Simulation summary

compound  space group  case  functional  result  measured
GaAlN2  R3m  -  PET-OMat-S+D3(BJ) (machine-learned potential)  mean phonon thermal conductivity κph at a temperature of 300 K 154.3 W/(m·K); lattice contribution to the thermal conductivity normal to the c axis at 300 K 171.3 W/(m·K); κL,c(300 K) 120.4 W/(m·K); orientation-averaged phonon thermal conductivity at 300 K for isotopically pure material 167.8 W/(m·K)  -
tetragonal BeZnS2  P-4m2, no. 115  [100] axis strained uniaxially by -1.2%  PET-OMAD-S (machine-learned potential)  mean phonon thermal conductivity κph at a temperature of 300 K 31.34 W/(m·K); lattice contribution to the thermal conductivity normal to the c axis at 300 K 35.72 W/(m·K); κL,c(300 K) 22.59 W/(m·K); orientation-averaged phonon thermal conductivity at 300 K for isotopically pure material 35.00 W/(m·K)  -
half-Heusler TiNiSi  -  under 15 GPa pressure  PET-OMat-S (machine-learned potential)  mean phonon thermal conductivity κph at a temperature of 300 K 45.77 W/(m·K); orientation-averaged phonon thermal conductivity at 300 K for isotopically pure material 51.41 W/(m·K)  -
2H-SiC  P63mc  +2.4% uniaxial strain along [0001]  PET-MAD-S 1.6 (machine-learned potential)  mean phonon thermal conductivity κph at a temperature of 300 K 400.7 W/(m·K); lattice contribution to the thermal conductivity normal to the c axis at 300 K 416.5 W/(m·K); κL,c(300 K) 369.1 W/(m·K); orientation-averaged phonon thermal conductivity at 300 K for isotopically pure material 439.4 W/(m·K)  unstrained SiC (6H, P63mc): thermal conductivity 4.9 W/(cm K) (298 K), thermal conductivity 4.9 W/(cm K), or 490 W/(m K) (in the basal plane, 298 K), thermal conductivity 273 W/(m K) (single crystal, along c, 300 K, semi-insulating)
LiF  -  under 6 GPa pressure  PET-MAD-S 1.6 (machine-learned potential)  mean phonon thermal conductivity κph at a temperature of 300 K 26.52 W/(m·K); orientation-averaged phonon thermal conductivity at 300 K for isotopically pure material 26.85 W/(m·K)  LiF (Fm-3m) at ambient pressure: thermal conductivity 14.2 W/(m K) (295 K, experimental value quoted from Sirdeshmukh's Alkali Halides handbook)
c-BN  -  (110) biaxial strain, ε = +3%  PET-OMat-S (machine-learned potential)  mean phonon thermal conductivity κph at a temperature of 300 K 521.4 W/(m·K); orientation-averaged phonon thermal conductivity at 300 K for isotopically pure material 1047 W/(m·K)  unstrained BN (zincblende, F-43m): thermal conductivity 7.4 W/(cm K)
wurtzite GaN  P63mc  -3% uniaxial strain along [0001]  PET-OMat-S (machine-learned potential)  mean phonon thermal conductivity κph at a temperature of 300 K 218.3 W/(m·K); lattice contribution to the thermal conductivity normal to the c axis at 300 K 215.5 W/(m·K); κL,c(300 K) 223.9 W/(m·K); orientation-averaged phonon thermal conductivity at 300 K for isotopically pure material 290.0 W/(m·K)  GaN (P63mc): thermal conductivity 2 W/(cm K) (single crystal, 1e+18 carriers per cm³, in the basal plane, 298 K, n-type, laser flash); unstrained GaN (P63mc): thermal conductivity 200 W/(m K) (along c); unstrained GaN (wurtzite, P63mc): thermal conductivity 2.3 W/(cm K), or 230 W/(m K) (298 K)
Be2SeS  P-4m2  -  DFT-PBEsol  mean phonon thermal conductivity κph at a temperature of 300 K 85.16 W/(m·K); lattice contribution to the thermal conductivity normal to the c axis at 300 K 93.88 W/(m·K); κL,c(300 K) 67.71 W/(m·K); orientation-averaged phonon thermal conductivity at 300 K for isotopically pure material 117.8 W/(m·K)  -